Calculated properties

We ran revPBE+D3(BJ) on B3InN3P (Pmm2, #25) (remark: doubtful: the gap is so narrow that the bands may be inverted) and found that its hole effective mass (harmonic mean over directions) is 0.558 m0.
When rhombohedral GeTe is calculated with PBEsol0, the computed energy band gap is 1.39 eV. Experiment gives it an optical gap of 0.8 eV (crystalline, approximate absorption edge, probably Burstein-shifted above the true gap).
We ran GGA-PBE on Cs2Sn2Cl3I3 (P-4m2) (remark: doubtful: the gap is so narrow that the bands may be inverted) and found that its hole effective mass (harmonic mean over directions) is 0.036 m0.
When Al3Ga5N8 (Cm, #8) is calculated with GGA-PBEsol, the hole effective mass (harmonic mean over directions) is 0.667 m0.
When CdSSeZn (R3m, #160) is calculated with PET-OMat-S (machine-learned potential) (remark: without LO-TO splitting), the highest phonon wavenumber at q = 0 (without LO–TO splitting) is 260 cm-1.
We ran SevenNet-l3i5 (machine-learned potential) on Ru2Co2Ni (R3m) and found that its elastic stiffness c44 is 66.48 GPa, its Poisson's ratio ν_H in the Hill approximation is 0.298, its isotropic aggregate V_P is 5.134 km s⁻¹, its polycrystalline shear wave velocity is 2.756 km s⁻¹ and its Debye characteristic temperature from elastic data is 395.3 K.
We ran PET-MAD-S 1.6 (machine-learned potential) on tetragonal O3PbTi ((110) in-plane biaxial strain of +3%) and found that its elastic strain energy is 12.33 meV per atom and its avg. in-plane stress (+ = tension) is 4.782 GPa.
When AlGa2LuO6 (R3, #146) (+1% axial strain in the [0001] direction) is calculated with r²SCAN, the hole effective mass (harmonic mean over directions) is 2.152 m0.
When C3Hf2Zr (P-3m1, #164) (with the lattice vectors of Hf2TiC3) is calculated with GGA-PBEsol, the density of states N(E) averaged over approximately E_F ± 0.2 eV is 0.138 states/eV per atom, the direction-averaged Drude plasma frequency is 3.454 eV, the ω_p (basal plane) is 3.426 eV, the bare c-axis plasma frequency ω_p,c is 3.507 eV, the direction-averaged ρλ is 28.24 10⁻¹⁶ Ω m² and the ρλ figure of merit for basal-plane transport is 29.11 10⁻¹⁶ Ω m².
We ran GGA-PBE on CoFe (Cmmm, #65) (remark: doubtful: it includes the strain energy of another functional's geometry) and found that its total energy with respect to the CuPt structure type is -78.70 meV per atom.
When MgRuSn4 (I4/mcm, #140) ((001) in-plane biaxial strain of -2.4%) is calculated with PET-OMat-S (machine-learned potential), the volume is 21.7 A^3/atom. As measured, unstrained MgRuSn4 (I4/mcm) has a volume of 21.21 Å³/atom (diffraction).
When SiC (P3m1) is calculated with GGA-PBEsol, the computed minimum direct band gap is 2.743 eV. Measurements on SiC (cubic, F-43m) find a smallest direct gap of 6.0 eV (300 K).
We ran PET-OMat-S (machine-learned potential) on PbVO2Se (P4/mmm) and found that its B_0 is 100 GPa.
We ran GGA-PBEsol on Co2Ni2RuSi10 (R3m, #160) (-3% axial strain in the [1-100] direction) and found that its volume is 13.0 A^3/atom.
When a 2D sheet of BN (biaxial strain ε_∥ = -0.75%) is calculated with r²SCAN, the electron affinity (EA) is 0.80 eV.
When MnS2 (Pa-3, #205) is calculated with r²SCAN, the density of states N(E) averaged over approximately E_F ± 0.4 eV is 0.186 states/eV per atom, the spin polarization P close to the Fermi level is -85.49 % and the highest spin moment of any atom is 1.182 μ_B. In experiments on MnS2 (pyrite, Pa-3), the ordered moment is 5 μB (for Mn).
When GeS2SiZr2 (P-4m2, #115) ((001) in-plane biaxial strain of -0.8%) is calculated with GGA-PBEsol, the volume is 16.7 A^3/atom.
We ran GGA-PBEsol on hexagonal diamond Si (P6_3/mmc, #194) (+0.5% axial strain in the [1-100] direction) and found that its lowest optical-branch frequency at the BZ center (negative for an imaginary mode) is 94.24 cm-1.
When Al4Ba (I4/mmm, #139) ((100) in-plane biaxial strain of -1.5%) is calculated with GGA-PBEsol, the computed energy band gap is 0.00 eV.
When C11b Ni2Ta (at 10 GPa) is calculated with EAM (force field) (remark: doubtful: it relaxed to a cell whose proportions differ from the given one's by over 8%; without LO-TO splitting), the highest phonon wavenumber at q = 0 (without LO–TO splitting) is 278 cm-1.
We ran MACE-MPA-0+D3(BJ) (machine-learned potential) on Mo2Se3Te (P3m1, #156) ((0001) in-plane biaxial strain of -1%) and found that its elastic strain energy is 2.163 meV per atom and its avg. in-plane stress (+ = tension) is -1.665 GPa.
When Pb3S2Se (P-3m1, #164) is calculated with GGA-PBE, the lowest optical-branch frequency at the BZ center (negative for an imaginary mode) is 46.37 cm-1.
We ran B3LYP on C2N4Si (Pm, #6) and found that its computed energy band gap is 4.54 eV.
When delta-Ga3Ni5 (+2% axial strain in the [001] direction) is calculated with GGA-PBEsol, the density of states N(E) averaged over approximately E_F ± 0.2 eV is 0.500 states/eV per atom, the elastic strain energy is 2.271 meV per atom and the σ (uniaxial, tension positive) is 3.139 GPa.
When α-Ga (+1% axial strain in the [010] direction) is calculated with GGA-PBEsol, the lowest optical-branch frequency at the BZ center (negative for an imaginary mode) is 68.86 cm-1.
When Cs2NiO2 (I4/mmm, #139) is calculated with GGA-PBEsol, the highest spin moment of any atom is 1.181 μ_B.
When Ti2ZrNbGe2Si6 (C222) (+0.8% biaxial strain in the (010) plane) is calculated with PET-OMat-S (machine-learned potential), the elastic strain energy is 1.699 meV per atom and the avg. in-plane stress (+ = tension) is 2.136 GPa.
When Mg2N4SiSn (I-4, #82) ((100) in-plane biaxial strain of -3%) is calculated with DFT-LDA, the conduction-band effective mass is 0.29 m0.
When HfO4Ti (I-4m2, #119) (at 2.5 GPa) is calculated with HSE, the computed energy band gap is 3.80 eV. In experiments on HfO4Ti (orthorhombic, Pbcn), the optical gap is 3.42 eV (nanostructure, nanocrystalline sputtered film, allowed indirect transition, optical transmission).
We ran SevenNet-l3i5 (machine-learned potential) on MoN2Zr (R-3m, #166) (remark: without LO-TO splitting) and found that its highest phonon wavenumber at q = 0 (without LO–TO splitting) is 427 cm-1.
We ran HSE06@PBE on MgO2Zn (P3m1, #156) ((0001) in-plane biaxial strain of +1.5%) and found that its computed minimum direct band gap is 3.435 eV. As measured, MgO2Zn (alloy, P63mc) has a band gap of 4.5 eV (film).
We ran GFN1-xTB (tight binding) on AlGa3N4 (Cm, #8) ((010) in-plane biaxial strain of -1%) and found that its volume is 12.6 A^3/atom.